First-principles data

PBE+D3(BJ) gives TaMo2ReS8 [Imm2] a volume of 17.5 Å³ per atom.

PET-OMAD-S+D3(BJ) (machine-learned potential) gives rhombohedral GeI2LaY [R3m, No. 160] ((0001) biaxial strain, ε = +3%) a volume of 32.5 Å³ per atom.

PBE predicts that triclinic AsIn4PSb2 [P1, No. 1] has a volume of 32.1 Å³ per atom.

r2SCAN predicts that tetragonal C3Ta2V [I4/mmm, No. 139] ((001) biaxial strain, ε = -0.75%) has a volume of 10.5 Å³ per atom.

EAM (force field) gives orthorhombic AlCoMoTi [Pmmm, No. 47] ((010) biaxial strain, ε = +3%) (remark: doubtful: it relaxed to a cell whose proportions differ from the given one's by over 8%) a volume of 16.1 Å³ per atom.

PBEsol predicts that paraelectric LiNbO3 [R-3c, No. 167] ((0001) biaxial strain, ε = +3%) has a volume of 11.0 Å³ per atom. Measurements on unstrained LiNbO3 (R-3c) find a volume of 10.29 Å³/atom (diffraction).

PET-MAD-S 1.6 (machine-learned potential) gives rutile GeO2 [P42/mnm] (-0.8% uniaxial strain along [100]) a volume of 9.3 Å³ per atom. In the lab, unstrained GeO2 (P42/mnm) shows a volume of 9.20 Å³/atom (diffraction).

PBE predicts that orthorhombic NbS5Ta [Amm2, No. 38] has a volume of 24.7 Å³ per atom.

PBEsol predicts that monoclinic C8Hf4W3Zr [Cm, No. 8] has a volume of 11.4 Å³ per atom.

MACE-MPA-0 (machine-learned potential) predicts that half-Heusler BiCoHf has a volume of 19.9 Å³ per atom.

PBE+D3(BJ) predicts that monoclinic HfSeTe [C2/m, No. 12] (ε_[010] = -1%, uniaxial) has a volume of 26.6 Å³ per atom.

SevenNet-0 (machine-learned potential) predicts that Cu has a volume of 11.8 Å³ per atom. Experimentally, it has a volume of 11.81 Å³/atom (diffraction).

MACE-MPA-0 (machine-learned potential) gives rhombohedral AgBiSe2 (ε_[11-20] = +1.2%, uniaxial) a volume of 25.4 Å³ per atom. In experiments on unstrained AgBiSe2 (R-3m), the volume is 24.77 Å³/atom (diffraction).

RPBE gives rhombohedral AsCsF6 [R-3, No. 148] a volume of 20.7 Å³ per atom.

rVV10 gives AlBNP [Amm2] a volume of 15.8 Å³ per atom.

PBE+D3(BJ) predicts that monoclinic As3Bi2I3Sc2 [C2/m, No. 12] has a volume of 29.0 Å³ per atom.